Computed values

| Compound | Symmetry | System | measured | Method | Remark | Result |
|---|---|---|---|---|---|---|
| BaMg$_{2}$GaSi | I4mm | - | - | r²SCAN | - | calculated E$_{g}$ 0.00 eV |
| LiH$_{5}$C$_{3}$O$_{4}$ | P2$_{1}$/c | - | - | r2SCAN+rVV10 | - | mean atomic volume 9.1 Å³ per atom |
| La$_{23}$RhAl$_{72}$ | P$\bar{6}$m2 | - | - | PBEsol | - | formation energy from the elements -0.40 eV atom⁻¹ |
| Cd2ZnTe3 | Cc | B on Cd's site | - | a hydrogen-like model (on r2SCAN+rVV10's band mass) | a hydrogen-like estimate | donor ionization energy 0.01 eV; trap depth of the deepest defect level, relative to the nearest band edge 0.01 eV |
| YFeH$_{4}$ | Cmcm | - | - | r2SCAN+rVV10 | - | max. atomic moment 0.83 μ_B; magnetization 0.24 T; energy by which FM order is favored over the best competing order 8 meV per magnetic atom |
| V2AlN | P63/mmc | (10-10) surface | - | RPBE | on (10−10), next to V | dissociative adsorption barrier of gas-phase H$_{2}$O (RPBE) 0.39 eV; dissociation barrier of adsorbed H$_{2}$O (RPBE) 0.69 eV; transition-state energy E$_{TS}$ for dissociative adsorption of H$_{2}$O with the RPBE functional 0.386 eV |
| Sc$_{6}$AsSe$_{5}$ | C2/m | - | - | PBEsol | - | net magnetic moment μ 0.00 μB/atom |
| Ag$_{2}$InBSe$_{4}$ | I$\bar{4}$ | - | - | a search for surface states (r2SCAN) | - | calculated in-gap extent of unoccupied surface states below the bulk CBM 0.00 eV; calculated intrusion of filled surface bands into the bulk gap 0.00 eV; calculated portion of the bandgap spanned by surface states 0.00 eV |
| ScRhSb | F-43m | (110) surface, slab: large | - | the study of adsorption in BEEF-vdW (on RPBE's structures) | - | BEEF-vdW error estimate for E$_{ads}$(O) 0.30 eV |
| CaNi(SO$_{4}$)$_{2}$ | C2/m | - | - | r2SCAN+U | - | max. atomic moment 1.73 μ_B; magnetization 0.00 T; energy by which FM order is favored over the best competing order -2 meV per magnetic atom |
| LaInSe3 | Pnma | - | - | r2SCAN+rVV10 | - | mean atomic volume 24.9 Å³ per atom |
| BaPr2NiO5 | Immm | - | - | r²SCAN | 4f levels left out | calculated E$_{g}$ 1.96 eV |
| SbAs$_{3}$Te$_{6}$ | P2$_{1}$/m | C at an interstitial site ($\mathrm{C_{i}}$) | - | r2SCAN+rVV10, against HSE06's band edges | - | donor ionization energy 0.43 eV; trap depth of the deepest defect level, relative to the nearest band edge 0.24 eV |
| AlHf$_{3}$N$_{2}$ | P6$_{3}$/mmc | (10$\bar{1}$0) surface plane | - | r²SCAN | - | surface energy γ 1.81 J m-2 |
| PtCuAl$_{4}$ | P4/mmm | - | - | r²SCAN | - | spin polarization of the current (negative for minority spin) 0.00 %; ħω_p (minimum over directions) 6.87 eV; max. eigenvalue of the ω$_{p}$ tensor 7.71 eV; ρ$_{0λ}$ 9.5 10⁻¹⁶ Ω m²; minimum ρλ over the transport axes 8.8 10⁻¹⁶ Ω m²; ρ × λ (worst-case axis) 11.4 10⁻¹⁶ Ω m² |
| Ca$_{5}$Nb$_{4}$O$_{15}$ | P$\bar{3}$c1 | - | - | r²SCAN | - | mean atomic volume 12.4 Å³ per atom |
| TbPdAs | Pnma | - | - | r²SCAN | - | formation energy from the elements -1.33 eV atom⁻¹ |
| Ti$_{2}$CuSb$_{3}$ | P$\bar{4}$m2 | (001) surface plane | - | r2SCAN+rVV10 | - | work function 4.57 eV |
| FeB-type TiSi | Pnma | (001) surface | - | PBEsol | - | work function 4.03 eV |
| Cd$_{4}$BeS$_{5}$ | I$\bar{4}$ | (132) surface plane | - | band alignment in G0W0 (on r2SCAN's bands) | - | quasiparticle ionisation energy (IE) from G_0W_0 7.34 eV; depth of the G0W0 conduction band minimum below the vacuum level at the most stable surface 4.39 eV |
| V$_{4}$CrRu | P3m1 | (11$\bar{2}$0) surface plane, sites: 2 | - | RPA, on RPBE's structures | - | CO adsorption energy (RPA) -2.20 eV |
| Ca$_{3}$Al$_{3}$TaSi$_{2}$O$_{14}$ | P321 | - | - | r²SCAN | - | B$_{0}$ 114 GPa |
| Sc5SiS4 | I4/m | - | - | r2SCAN+rVV10 | - | elongation of the Wulff shape 1; Wulff shape flatness 1.008; Wulff-averaged surface energy 0.89 J m-2; ΔE$_{f}$ (5 nm particle) -1.764 eV atom⁻¹; equilibrium morphology sphericity 0.82 |
| Ba$_{3}$SiO$_{5}$ | I4/mcm | - | volume 16.62 Å³/atom (diffraction) | r²SCAN | - | mean atomic volume 16.7 Å³ per atom |